Calculated properties

PBEsol run on manganese silicon nitride (Cm, #8) finished: volume = 9.5 Å³ per atom; vs experimental value: MnSiN2 (Pna21): volume 10.89 Å³/atom (diffraction)
r2SCAN run on B1 hafnium carbide finished: volume = 12.5 Å³ per atom
PBE run on SrPbSn2O6 (I-42m), -0.5% uniaxial strain along [110] finished: volume = 13.8 Å³ per atom
LDA run on As₂STe₂ (R3m, #160) finished: volume = 23.8 Å³ per atom